Simulation summary

r2SCAN run on K2NiF4-type K₂CoF₄ (space group #139) finished: N(E) within ~0.2 eV of E_F = 0.567 states/eV per atom, spin polarisation in the vicinity of the Fermi level = -100 %, largest local magnetic moment (spin contribution) = 2.682 μ_B
PBE+U run on Cs₂LiNi₃F₁₂ (space group #12) finished: largest local magnetic moment (spin contribution) = 1.080 μ_B
GW (G₀W₀@PBE) run on zinc-blende GaN finished: computed smallest direct gap = 2.425 eV [experimental value: band gap 3.3 eV (zincblende, 0 K)]
PBE run on MgZn3Te4 (space group Pmm2) (remark: without LO-TO splitting) finished: highest-frequency Γ mode without LO–TO splitting = 260 1/cm
PBEsol run on GaPO₄ (space group #82), uniaxial strain ∥ [110]: +1.2% finished: ΔE vs. the undeformed cell = 0.093 meV atom⁻¹, axial stress under uniaxial loading (tensile positive) = 0.396 GPa
PBE+D3(BJ) run on S (space group P3221) finished: average volume per atom = 23.8 Å³ per atom [experimental value: S (Fddd): volume 25.76 Å³/atom (298 K, diffraction)]
HSE06@PBE run on beta-quartz SiO₂ finished: computed smallest direct gap = 7.642 eV [experimental value: SiO2 (P42/mnm): optical gap 8.75 eV (single crystal, 290 K, optical absorption threshold)]
Stillinger-Weber (force field) run on CdZn₂S₃ (space group #156), uniaxial strain ∥ [112̄0]: -3% finished: average volume per atom = 21.1 Å³ per atom
PBEsol run on chalcopyrite BeSiN₂ finished: lowest q = 0 optical phonon frequency ν_opt (minus sign if imaginary) = 433.4 1/cm, direction-averaged optical dielectric constant = 4.614, zero-frequency electronic refractive index (directional average) = 2.148, birefringence n_∥ − n_⊥ relative to the optic axis = 0.009
HSE06@PBE run on ordered Ge₀.₂₅Si₀.₇₅O₂ (space group #150), under biaxial strain of -1% in the (0001) plane finished: computed band gap = 6.45 eV
PBEsol run on NaLaSn2O6 (space group P4/mmm) finished: average volume per atom = 13.2 Å³ per atom
r2SCAN run on Sc₂YN₃ (space group #139) (remark: doubtful: it includes the strain energy of another functional's geometry) finished: formation enthalpy = -2.08 eV atom⁻¹
PBEsol run on Mn₂PtNi₅ (space group #123), uniaxial strain ∥ [100]: -2% finished: unit cell dimension c = 7.165 angstrom, volumetric mass density = 10.89 g/cc, nearest-neighbor distance averaged over all atoms = 2.476 angstrom, shortest Pt–neighbor distance in the first coordination shell = 2.524 angstrom, maximum distance from Pt to its first-shell neighbors = 2.594 angstrom, mean ε_trans = 0.765 %
LDA run on W2Mo2S5Se3 (space group Pm) finished: computed band gap = 0.70 eV
MACE-MPA-0 (machine-learned potential) run on ordered Li₃OCl₀.₅Br₀.₅ (space group #123), uniaxial strain ∥ [001]: +3.6% finished: lowest q = 0 optical phonon frequency ν_opt (minus sign if imaginary) = 99.72 1/cm
r2SCAN run on CdSnAs₂ (space group #166) finished: volumetric mass density = 6.928 g/cc, nearest-neighbor distance averaged over all atoms = 2.828 angstrom, a-axis lattice constant = 3.997 angstrom, unit cell dimension c = 19.80 angstrom, shortest interatomic distance involving Sn = 2.819 angstrom [experimental value: CdSnAs2 (chalcopyrite, I-42d): density 5.72 g/cm³]